{"formula": "Te2GeO6", "sg": "P21/c", "case": "P-on-O substitution (P_{O}) (site 2 of 3), 1 in 24", "xc": "r²SCAN", "remark": "doubtful", "calculated widest gap near the Fermi level [eV]": 1.397}
{"formula": "RuRhCoAl3", "sg": "Amm2", "case": "neutral missing Rh atom (v_{Rh}), 24-atom cell, from the pure elements", "xc": "GGA-PBEsol", "defect formation energy [eV]": 2.55}
{"formula": "LiFeAs", "sg": "P4/nmm", "case": "neutral H interstitial (H_{i}), 24-atom cell", "xc": "GGA-PBE", "remark": "doubtful", "density of states within about 0.4 eV of the Fermi level [states/eV per atom]": 0.548, "spin polarisation near the Fermi level [%]": -11.40, "net spin moment of the cell [μB]": 3.139, "largest spin moment on one atom [μB]": 1.401}
{"formula": "Pd6GeSi2", "sg": "P-62m", "xc": "r²SCAN", "energy of formation [eV per atom]": -0.61}
{"formula": "InAl5As6", "sg": "P-3m1", "case": "neutral F interstitial (F_{i}), 36-atom cell, from the pure elements", "xc": "PET-MAD-S 1.6 (machine-learned potential)", "defect formation energy [eV]": -2.80}
{"formula": "Fe2Co4Ni", "case": "(100) film, about 10 Å thick (on the ordered crystal's own axes), with Pt for the outermost Co", "xc": "r²SCAN", "density of states within about 0.2 eV of the Fermi level [states/eV per atom]": 0.785, "spin polarisation near the Fermi level [%]": -65.27, "largest spin moment on one atom [μB]": 3.071}
{"formula": "LiAsSe2", "sg": "Cc", "case": "(010) surface, 8.1 Å film", "xc": "GGA-PBEsol", "mean distance to the nearest neighbour [Å]": 2.436, "distance between the film's outermost nuclei [Å]": 5.541, "shortest distance between two atoms [Å]": 2.321}
{"formula": "zinc-blende ZnSe", "sg": "F-43m", "case": "(110) surface, 12.0 Å film", "xc": "GGA-PBEsol", "ionization potential [eV]": 5.67, "experimental value": "ionisation energy = 6.82 eV ((110) face)"}